crystal & symmetry & case & lab value & theory & remark & result \\
\hline
Nb5Se4 & I4/m & Pt substituting for Nb (12-fold site), 6.67% Pt & - & GGA-PBEsol & - & density of states N(E) averaged over approximately E$_{F}$ ± 0.4 eV 0.537 states/eV per atom \\
rhombohedral Sc$_{4}$PdNi$_{2}$Cu & No. 166 & - & - & r2SCAN+SOC & - & density of states N(E) averaged over approximately E$_{F}$ ± 0.4 eV 0.646 states/eV per atom \\
orthorhombic Ca$_{4}$ZnCdN$_{4}$ & No. 65 & - & - & PET-OMAD-S (machine-learned potential) & - & mean atomic volume 16 A^3/atom \\
monoclinic HfTeSe$_{4}$ & No. 12 & isolated sheet, 1L & - & TASK & - & hole eff. mass (directional harmonic avg.) 0.323 m0 \\
tetragonal MnRh$_{4}$NiGa$_{2}$ & No. 123 & neutral missing Ga atom (VGa) (site 1 of 2), 32-atom supercell, elemental reference states & - & GGA-PBEsol & - & defect formation energy 3.6 eV \\
CsBaIrH6 & F-43m & Sn substituting for Ir, 1 in 8 & - & optB88-vdW & doubtful & net μ$_{spin}$ per cell 0.000 Bohr magnetons; maximum local spin moment 0.000 Bohr magnetons \\
tetragonal Ti$_{3}$Si$_{2}$ & No. 127 & - & - & PET-OMAD-S (machine-learned potential) & - & mean atomic volume 15 A^3/atom \\
(010) monoclinic Ba$_{3}$Zn$_{4}$Ge$_{2}$ surface & No. 12 & 4.4-Å-thick slab & - & GGA-PBEsol & - & E$_{vac}$ − E$_{F}$ 2.8 eV \\
rhombohedral Na$_{2}$TcI$_{6}$ & No. 148 & isolated sheet, 3-layer & - & r²SCAN & - & density of states N(E) averaged over approximately E$_{F}$ ± 0.2 eV 1.190 states/eV per atom \\
monoclinic Ti$_{4}$PdS$_{8}$ & No. 12 & - & - & r2SCAN+SOC & - & density of states N(E) averaged over approximately E$_{F}$ ± 0.4 eV 0.337 states/eV per atom \\
(11-20) trigonal Hf$_{2}$TiSiC$_{4}$ surface & No. 156 & 5.1-Å-thick slab & - & r²SCAN & - & ionization energy 3.1 eV \\
CdGaNO & Pca21 & (110) surface, 8.9 Å film & - & HISS & - & electron affinity χ 3.7 eV \\
(11-20) rhombohedral La$_{2}$RuSi surface & No. 160 & 4.2-Å-thick slab & - & r2SCAN+SOC & - & density of states N(E) averaged over approximately E$_{F}$ ± 0.2 eV 1.190 states/eV per atom \\
Sc3IrGa2Al3 & - & (10-10) film, about 12 Å thick (on the ordered crystal's own axes), with Si for the outermost Ga & - & GGA-PBEsol & - & mean nearest-neighbor separation 2.613 angstrom; thickness excluding van der Waals radii 10.14 angstrom; substituent–host nearest-neighbor distance in the film 2.537 angstrom \\
L12 TiPd$_{3}$ & - & Au incorporated on the Ti sublattice (AuTi), on 1 of 8 sublattice sites & - & PET-OMat-S (machine-learned potential) & - & energy of substitution 1.7 eV \\
Zn2PN3 & Cmc21 & As substituting for P, 1 in 6 & undoped Zn2PN3 (Cmc21): band gap = 4.2 eV (powder, N K-edge X-ray emission and absorption spectroscopy) & GAM & - & calculated maximum gap around the Fermi energy 2.830 eV; calculated energy gap between occupied and unoccupied states 2.830 eV \\
Ba2SnBi2 & P4/mbm & (100) surface, 16.8 Å film & - & HSE & - & density of states N(E) averaged over approximately E$_{F}$ ± 0.2 eV 0.304 states/eV per atom \\
(110) tetragonal Zr$_{3}$Fe$_{2}$Cu surface & No. 123 & 8.8-Å-thick slab & - & r²SCAN & - & mean nearest-neighbor separation 2.605 angstrom; film thickness (nucleus to nucleus) 6.848 angstrom; shortest interatomic distance d$_{min}$ 2.475 angstrom \\
rhombohedral B$_{3}$N$_{2}$As & No. 155 & - & - & LDA & - & elastic stiffness c13 6.64 GPa; elastic stiffness c33 22.50 GPa; elastic stiffness c44 1.56 GPa; Poisson's ratio (Voigt–Reuss–Hill average) 0.225 \\
BaPtBiO6 & P312 & neutral Pt interstitial, 27-atom cell & - & GGA-PBEsol & - & density of states N(E) averaged over approximately E$_{F}$ ± 0.4 eV 0.282 states/eV per atom \\
(001) triclinic Sn$_{2}$HgBi$_{2}$ surface & No. 2 & 11.5-Å-thick slab & - & OFR2 & - & E$_{vac}$ − E$_{F}$ 4.0 eV \\
HfAgCuIn & - & film with its surfaces parallel to the (110) planes, ≈14 Å thick, Ag → Au substitution at the outermost Ag sites & - & LDA & - & E$_{vac}$ − E$_{F}$ 4.8 eV \\
orthorhombic Ca$_{3}$SiO & No. 74 & Se incorporated on the Si sublattice (SeSi), on 1 of 6 sublattice sites & - & PET-MAD-S 1.6 (machine-learned potential) & - & energy of substitution -1.5 eV \\
(010) orthorhombic Hf$_{2}$ZrCoCu$_{2}$Al$_{3}$ surface & No. 38 & 22.3-Å-thick slab & - & HSE12s & - & calculated band gap E$_{g}$ 0.0 eV \\
(10-10) rhombohedral LaRu$_{2}$NiGa$_{4}$ surface & No. 166 & 6.0-Å-thick slab & - & HSE12s & - & E$_{vac}$ − E$_{F}$ 3.9 eV \\
tetragonal HfSnO$_{4}$ & No. 141 & - & - & MACE-MPA-0+D3(BJ) (machine-learned potential) & - & mean atomic volume 13 A^3/atom \\
(010) orthorhombic Mg$_{2}$Ir$_{3}$Zn$_{3}$ surface & No. 38 & 11.8-Å-thick slab & - & SCAN+rVV10 & doubtful: it includes the strain energy of another functional's geometry & surface energy per unit area 1.8 J/m2 \\
tetragonal BaZn$_{2}$AlSn & No. 107 & Ga incorporated on the Al sublattice (GaAl), on 1 of 5 sublattice sites & - & HSE & - & energy of substitution -0.3 eV \\
(100) tetragonal VHfTaC$_{3}$ surface & No. 107 & 9.4-Å-thick slab & - & HSE & - & density of states N(E) averaged over approximately E$_{F}$ ± 0.2 eV 0.254 states/eV per atom \\
tetragonal Li$_{2}$CaHfF$_{8}$ & No. 82 & O incorporated on the F sublattice (OF) (next to 1 Hf and 1 Li), on 1 of 32 sublattice sites & - & GGA-PBEsol & - & net μ$_{spin}$ per cell 1 Bohr magnetons; maximum local spin moment 0.770 Bohr magnetons \\
trigonal Ta$_{2}$Mo$_{2}$S$_{3}$Se$_{5}$ & No. 156 & neutral missing Se atom (VSe) (site 1 of 5), 48-atom supercell, elemental reference states & - & PET-MAD-S 1.6 (machine-learned potential) & doubtful: it includes the strain energy of another functional's geometry & defect formation energy 2.9 eV \\
tetragonal HgZnO$_{2}$ & No. 122 & In incorporated on the Hg sublattice (InHg), on 1 of 8 sublattice sites & - & GGA-PBEsol & - & energy of substitution -2.8 eV \\